When C14H12N2O4 in P-1 is calculated with HSE06+D3(BJ), the calculated smallest direct gap is 4.039 eV.
When trigonal VMo3S7Se in P3m1 (on the lattice of VSn3S7Se) is calculated with DFT-PBEsol (remark: doubtful: the run may have ended in a false, metastable or unconverged electronic or spin state), the magnetic moment is 0.00 μB per atom.
We ran MACE-MPA-0 (machine-learned potential) on Nb2Co2GeTi in Pmc21 and found that its formation energy is -0.23 eV per atom.
When trigonal Cd2Hg2STe3 in P3m1 (+0.5% biaxial strain in the (0001) plane) is calculated with hybrid DFT (HSE06), the volume is 33.1 Å³ per atom.
When rhombohedral Mg2LaBiO6 in R3 (R3 order with 50% unlike pairs) is calculated with DFT (r2SCAN), the energy relative to the R3 order with 100% unlike pairs is 72.86 meV/atom.
When hexagonal In2HfC in P6_3/mmc is calculated with BEEF-vdW, the density of states within about 0.2 eV of the Fermi level is 0.881 states/eV per atom, the shear modulus (Hill average) is 32.30 GPa, the Young's modulus (Hill average) is 86.75 GPa, the elastic constant C11 is 133.2 GPa, the elastic constant C12 is 72.05 GPa and the elastic constant C13 is 63.67 GPa.
We ran DFT (r2SCAN) on rhombohedral Ir3RuTe8 in R-3 and found that its density of states within about 0.4 eV of the Fermi level is 0.608 states/eV per atom.
When tetragonal TiMoWO9 in P4mm is calculated with optB88-vdW+U, the density of states within about 0.4 eV of the Fermi level is 0.525 states/eV per atom and the largest spin moment on one atom is 0.000 μB.
We ran DFT-PBEsol on MnCo4Al2Cd in Pmmm (on the lattice of MnCo4Al2In) and found that its calculated band gap is 0.00 eV.
We ran MACE-MPA-0 (machine-learned potential) on cubic Y2SbTe in Fd-3m and found that its shear modulus (Hill average) is 30.44 GPa, its Young's modulus (Hill average) is 77.42 GPa, its highest zone-centre vibration of the computed cell is 165.1 cm⁻¹, its energy relative to the R-3m order is -0.168 meV/atom, its Poisson's ratio (Hill average) is 0.272 and its longitudinal speed of sound in a polycrystal is 4.039 km/s.
When hexagonal LuCo3CuC in P6/mmm (+1.6% uniaxial strain along [0001], other dimensions held) is calculated with DFT-PBEsol, the density of states within about 0.4 eV of the Fermi level is 1.018 states/eV per atom, the energy relative to the unstrained cell is 3.270 meV/atom and the uniaxial stress, positive in tension is 5.652 GPa.
When rhombohedral Ru2CoNi2Al3 in R3m (+3% uniaxial strain along [1-100]) is calculated with hybrid DFT (HSE06), the calculated band gap is 0.00 eV.
When monoclinic InSc3STe5 in Cm is calculated with DFT (r2SCAN), the hole mass (harmonic mean over directions) is 0.448 m_e.
When trigonal Ti3Ni2Cu in P-3m1 is calculated with DFT-PBEsol, the volume is 13.4 Å³ per atom.
We ran rev-vdW-DF2 on rhombohedral SnSe2 in R-3m (+3% uniaxial strain along [11-20]) and found that its density of states within about 0.2 eV of the Fermi level is 0.216 states/eV per atom, its mean Fermi velocity is 2.605 10⁵ m/s, its energy relative to the unstrained cell is 5.636 meV/atom and its uniaxial stress, positive in tension is 2.141 GPa.
We ran PET-OMat-S (machine-learned potential) on trigonal Sc9In2GaN3 in P-3m1 and found that its lowest optical phonon at the zone centre (negative if imaginary) is 111.2 cm⁻¹.
When tetragonal MnCoSn in I4mm is calculated with AM05 (remark: doubtful: it includes the strain energy of another functional's geometry), the formation energy is 0.18 eV per atom.
We ran MS2 on cubic La in Im-3m (at 2 GPa) and found that its volume is 34.1 Å³ per atom. Measurements on La (Fm-3m) at ambient pressure find a volume of 37.13 Å³/atom (diffraction).
When orthorhombic RuCo4Ni in Amm2 is calculated with vdW-DF, the magnetic moment is 1.02 μB per atom.
We ran DFT (r2SCAN) on Y2InGa2N5 in I4mm and found that its electron effective mass is 0.30 electron masses.
We ran DFT (r2SCAN) on monoclinic RuMo3 in P2_1/m (at 3 GPa) and found that its density of states within about 0.2 eV of the Fermi level is 0.851 states/eV per atom.
We ran AM05 on BaYNaTe3 in Cmcm (remark: doubtful: it includes the strain energy of another functional's geometry) and found that its formation energy is -1.34 eV per atom.
We ran SOGGA11 on orthorhombic InAl4P4N in Imm2 and found that its formation energy is -0.58 eV per atom.
We ran hybrid DFT (HSE06) on rhombohedral TlInMnSnI6 in R3 and found that its density is 5.006 g/cm³, its mean distance to the nearest neighbour is 3.068 Å, its lattice constant a is 8.375 Å, its lattice constant c is 20.55 Å and its mean distance from the In site to its 6 nearest neighbours is 3.527 Å.
When IrSi4O10 in P4/ncc (on the lattice of CoSi4O10) is calculated with rVV10 (remark: doubtful: two programs disagree under rVV10), the largest spin moment on one atom is 1.415 μB.
When tetragonal Ti6ScInN2 in P4/mmm is calculated with PET-OMAD-S (machine-learned potential), the elastic constant C44 is 67.85 GPa, the Poisson's ratio (Hill average) is 0.321, the longitudinal speed of sound in a polycrystal is 6.408 km/s, the transverse speed of sound in a polycrystal is 3.287 km/s and the elastic Debye temperature is 449.3 K.
We ran rev-vdW-DF2 on WNbS4 in P-6m2 and found that its density of states within about 0.2 eV of the Fermi level is 0.455 states/eV per atom, its shear modulus (Hill average) is 34.07 GPa, its Young's modulus (Hill average) is 85.23 GPa, its elastic constant C11 is 206.6 GPa, its elastic constant C12 is 59.64 GPa and its elastic constant C13 is 9.20 GPa.
We ran DFT-PBEsol on tetragonal Pd2AgSb in P4/mmm and found that its volume is 16.7 Å³ per atom.
We ran DFT-PBEsol on cubic ZrB12 in Fm-3m and found that its formation energy is -0.23 eV per atom.
When hexagonal Hf3Ti3CoSeS in P-6 (+1.6% biaxial strain in the (0001) plane) is calculated with DFT (r2SCAN), the strain normal to the (0001) plane is -1.370 %.
When orthorhombic AgF2 in Cmce (+1% biaxial strain in the (010) plane) is calculated with optB88-vdW, the density of states within about 0.2 eV of the Fermi level is 0.562 states/eV per atom.
We ran rVV10 on trigonal VHf3S4Te4 in P3m1 and found that its density of states within about 0.4 eV of the Fermi level is 0.417 states/eV per atom, its spin polarisation near the Fermi level is 35.42 % and its largest spin moment on one atom is 1.385 μB.